Task: estimate the HSE06+D3 result for a sheet of BiIn2Sb3Te9 (Cm) (2 layers).
Answer: theoretical bandgap 0.4 eV

Task: estimate the HSE06+D3(BJ) result for a 2D sheet of V2CS2 (P-3m1, trigonal) (3L).
Answer: theoretical bandgap 0.0 eV

Task: estimate the HSE12 result for a Cs2AgRhF6(110) slab (Fm-3m, cubic) (6.2-Å-thick slab).
Answer: theoretical bandgap 3.9 eV

Q: What does HSE12s give for the (11-20) surface of KCaBiI6 (P312) (15.8 Å film)?
A: The theoretical bandgap is 2.9 eV.

Task: estimate the DFT-HSE06 result for PdTl6 (P4/mmm, tetragonal).
Answer: theoretical bandgap 0.0 eV

Q: What does HSEsol give for the (010) surface of Be2HgZnS4 (Cm) (7.3 Å film)?
A: The theoretical bandgap is 3.3 eV.

Q: What does HISS give for the (101) surface of MnFe2Ni3 (P4/nmm) (9.9 Å film)?
A: The theoretical bandgap is 0.0 eV.

Task: estimate the vdW-DF result for a LaIrAl2(11-20) slab (R3m, rhombohedral) (10.9-Å-thick slab).
Answer: theoretical bandgap 0.0 eV

Q: What does DFT-HSE06 give for a (010) surface slab of IrGa2O6 (with a thickness of about 10 Å, orientation given in the ordered crystal's own axes)?
A: The theoretical bandgap is 0.0 eV.

Q: What does rev-vdW-DF2 give for the (100) surface of SrAuZnSi2 (I-4m2) (8.5 Å film)?
A: The theoretical bandgap is 0.0 eV.

Q: What does HSEsol give for ordered LiZn0.5Cd0.5As (P-4m2, tetragonal)?
A: The theoretical bandgap is 1.1 eV.

Q: What does DFT-PBEsol give for a (100) film of CaRuP (about 12 Å thick (on the ordered crystal's own axes), with La for the outermost Ca)?
A: The theoretical bandgap is 0.0 eV.

Q: What does r²SCAN+SOC give for an AuCu2In4(100) slab (C2/m, monoclinic) (10.7-Å-thick slab)?
A: The theoretical bandgap is 0.0 eV.

Q: What does rev-vdW-DF2 give for an YRh2Zn2(100) slab (P4/mbm, tetragonal) (7.2-Å-thick slab)?
A: The theoretical bandgap is 0.0 eV.

Task: estimate the WC result for a MgLaNi2As2(10-10) slab (P-3m1, trigonal) (10.7-Å-thick slab).
Answer: theoretical bandgap 0.0 eV

Task: estimate the DFT-HSE06 result for a LaPdZnGa2(100) slab (I-4m2, tetragonal) (6.5-Å-thick slab).
Answer: theoretical bandgap 0.0 eV

Task: estimate the N12 result for a Mg5ZnGa6(001) slab (Immm, orthorhombic) (12.7-Å-thick slab).
Answer: theoretical bandgap 0.0 eV

Q: What does optB86b-vdW give for Fe2CoAl (F-43m, cubic)?
A: The theoretical bandgap is 0.0 eV.

Q: What does DFT-HSE06 give for CoPt5Ni4 (P4/mmm, tetragonal)?
A: The theoretical bandgap is 0.0 eV.

Task: estimate the B3LYP result for Ge2SiN4 (R3m, rhombohedral).
Answer: theoretical bandgap 3.7 eV

Task: estimate the r²SCAN+D4 result for an Ag3Cu2(110) slab (I4/mmm, tetragonal) (5.9-Å-thick slab).
Answer: theoretical bandgap 0.0 eV

Task: estimate the DFT-HSE06 result for a Sr6Rh2Ag(10-10) slab (P-31m, trigonal) (12.7-Å-thick slab).
Answer: theoretical bandgap 0.0 eV

Task: estimate the DFT-HSE06 result for a Ta3NbC(110) slab (C2/m, monoclinic) (6.3-Å-thick slab).
Answer: theoretical bandgap 0.0 eV

As measured, bulk Ta2O5 (phase not stated) has a band gap of 3.85 eV (crystalline).
Task: estimate the SG4 result for a B-Ta2O5(001) slab (5.4-Å-thick slab).
Answer: theoretical bandgap 2.7 eV

Task: estimate the DFT-HSE06 result for a (110) surface slab of Y4AgAl3 (t ≈ 10 Å, outermost Al atoms replaced with In).
Answer: theoretical bandgap 0.0 eV

Task: estimate the rev-vdW-DF2 result for a (001) surface slab of MgRhZn (thickness ≈ 14 Å, indices referred to the ordered cell, Ag substituted for the outermost Mg).
Answer: theoretical bandgap 0.0 eV

As measured, bulk RuB2 (orthorhombic layered, puckered boron honeycomb, Pmmn) has a band gap of 0 eV (metallic, no gap).
Task: estimate the DFT-r2SCAN result for the (100) surface of RuB2 (Pmmn) (14.3 Å film).
Answer: theoretical bandgap 0.0 eV

Experiment gives In0.2Al0.8N (alloy, P63mc) a band gap of 4.24 eV (film, along c, 300 K, spectroscopic ellipsometry).
Task: estimate the DFT-HSE06 result for ordered In0.2Al0.8N (I-4, tetragonal).
Answer: theoretical bandgap 4.2 eV

Task: estimate the LAK result for an ordered Ge0.4Si0.6(001) slab (C2/c, monoclinic) (H-passivated thin film, t = 9.3 Å).
Answer: theoretical bandgap 1.9 eV

Task: estimate the DFT-PBEsol result for MnAgZn (P4/nmm, tetragonal).
Answer: theoretical bandgap 0.0 eV

Q: What does DFT-HSE06 give for a RuCoCu2Al6(11-20) slab (P3m1, trigonal) (8.2-Å-thick slab)?
A: The theoretical bandgap is 0.0 eV.

Task: estimate the WC result for ordered Ag2Te0.5Se1.5S (Cm, monoclinic).
Answer: theoretical bandgap 0.0 eV